Simulation summary

## MgTa2O6 (magnesium tantalate) (P4_2/mnm, #136), uniaxial [110] strain of +1.6%
MACE-MPA-0+D3(BJ) (machine-learned potential) results
average volume per atom: 11.7 Å^3/atom
experiment: unstrained MgTa2O6 (P42/mnm): volume = 11.38 Å³/atom (diffraction)

## RbInBr3 (Imm2, #44)
PBEsol results
average volume per atom: 40.3 Å^3/atom

## TaAgPd (Ama2, #40)
SOGGA results
average volume per atom: 15.8 Å^3/atom

## Heusler TaCo2Ga, biaxially strained by -3.6% in the (001) plane
HSE06 results
average volume per atom: 12.7 Å^3/atom
experiment: unstrained TaCo2Ga (Fm-3m): volume = 12.99 Å³/atom (diffraction)